Computed values

DFT (PBEsol) gives W2GeSi3 [C2/m] (+1.5% uniaxial strain along [100]) a V/N of 13.9 Å^3/atom.
PBE+D3(BJ) gives ordered WS$_{0.5}$Se$_{1.5}$ [P3m1] (+0.5% [1$\bar{1}$00] uniaxial strain) a V/N of 19.2 Å^3/atom.
DFT (PBEsol) gives O$_{2}$Ti-II (-0.5% [001] uniaxial strain) a V/N of 10.1 Å^3/atom. In the lab, unstrained O2Ti (P42/mnm) shows a volume of 10.41 Å³/atom (diffraction).
SevenNet-l3i5 (machine-learned potential) predicts that Ga3B2N5 [I-4m2] has a V/N of 9.2 Å^3/atom.
DFT (r2SCAN) predicts that AlAsBiGa [I2$_{1}$2$_{1}$2$_{1}$] (under biaxial strain of -2% in the (001) plane) has a V/N of 26.4 Å^3/atom.
PET-OMAD-S (machine-learned potential) gives NbSi$_{4}$TaTi$_{2}$ [Pmmm] (under biaxial strain of -1.6% in the (010) plane) a V/N of 14.7 Å^3/atom.
DFT (PBE) gives Cu$_{2}$FeSe$_{4}$Sn [I$\bar{4}$2m] a V/N of 23.6 Å^3/atom.
DFT (PBE) gives CrPrSe$_{3}$ [Pnma] a V/N of 22.3 Å^3/atom.
PET-OMAD-S (machine-learned potential) gives ordered In$_{0.5}$Sc$_{0.5}$N [Pna2$_{1}$] a V/N of 14.8 Å^3/atom.
PW91 gives Ag5CuSn2 [Pmm2] a V/N of 18.9 Å^3/atom.
DFT (PBEsol) gives Cu$_{3}$Pd$_{3}$Sb$_{2}$ [I$\bar{4}$m2] a V/N of 15.1 Å^3/atom.
PET-OMat-S (machine-learned potential) predicts that Ba2Fe4P3Br3 [Amm2] (-3% uniaxial strain along [100]) has a V/N of 23.7 Å^3/atom.
MACE-MPA-0 (machine-learned potential) predicts that Ba$_{3}$In$_{2}$O$_{6}$ [I4/mmm] (+1.2% [001] uniaxial strain) has a V/N of 18.2 Å^3/atom. As measured, unstrained Ba3In2O6 (I4/mmm) has a volume of 17.33 Å³/atom (diffraction).
SevenNet-l3i5 (machine-learned potential) gives N$_{2}$NbV [P4/mmm] a V/N of 10.1 Å^3/atom.
r2SCAN+D3(BJ) gives As$_{2}$CdGa$_{2}$ [Cmmm] a V/N of 20.2 Å^3/atom.
DFT (LDA) predicts that InLi$_{2}$Sn [Fm$\bar{3}$m] (at 2 gigapascals) has a V/N of 17.6 Å^3/atom.
optB88-vdW predicts that ScTaCl8 [P2] (-1% biaxial strain in the (001) plane) has a V/N of 25.6 Å^3/atom.
DFT (PBE) predicts that BaHf$_{2}$O$_{6}$Pb [Pmm2] (+0.8% [001] uniaxial strain) has a V/N of 14.8 Å^3/atom.
PET-OMAD-S (machine-learned potential) gives marcasite FeS$_{2}$ (under biaxial strain of -2% in the (001) plane) a V/N of 12.6 Å^3/atom. As measured, unstrained FeS2 (Pnnm) has a volume of 13.61 Å³/atom (diffraction).
MACE-MPA-0 (machine-learned potential) predicts that ordered HgSe$_{0.5}$Te$_{0.5}$ [P2] has a V/N of 32.0 Å^3/atom.
PET-OMat-S (machine-learned potential) gives AgCoPdPt [Pmmm] a V/N of 15.1 Å^3/atom.
GFN1-xTB (tight binding) gives zinc blende Si$_{0.5}$Ge$_{0.5}$ a V/N of 23.1 Å^3/atom.
PBE+D3(BJ) gives ClSbV [P3m1] (remark: not the ground state) a V/N of 20.5 Å^3/atom.
GFN1-xTB (tight binding) gives ordered Ge$_{0.125}$Si$_{0.875}$ [P$\bar{4}$m2] a V/N of 22.2 Å^3/atom.